Simulation summary

compound	space group	method	calculated bandgap energy [eV]	experiment
CaPdGa6	P4/mmm, #123	r²SCAN	0.00	-
Cd5TeS4	P3m1, #156	HSE	0.56	CdS0.8Te0.2 (alloy, wurtzite, P63mc): optical gap 2.0 eV (film, direct allowed transition, optical transmission)
K7O2Cl3	I4/mmm, #139	TASK	3.77	-
Na2CoGaO4	Pc	HSE	3.25	-
VMo2O6	P42/mnm	HSE	0.79	-
Y2W2O7	C2/m, #12	r2SCAN+U	1.42	-
Ca6ZrO8	Fm-3m, #225	evGW0	7.22	-
gamma′-Fe3NiN	-	r²SCAN	0.00	-
MgInGaSe4	I-4, #82	HSE	2.52	-
P4O7Se	P-1, #2	HSE06+D3	4.66	-
Cd2SbAs2Cl	C2/c, #15	HSE	1.73	-
BaAl4Se7	Pc, #7	evGW0	4.38	-
AgP2	P21/c	HSE	1.24	-
YIr3	Pm-3m, #221	r²SCAN	0.00	YIr3 (R-3m): band gap 0 eV (a metal, no gap)
Cu2InGaTe4	I-4, #82	HSE	1.16	Cu2InGaTe4 (alloy, I-42d): band gap 1.27 eV (film, optical absorption)
SrV4O9	P4/n, #85	HSE	4.02	-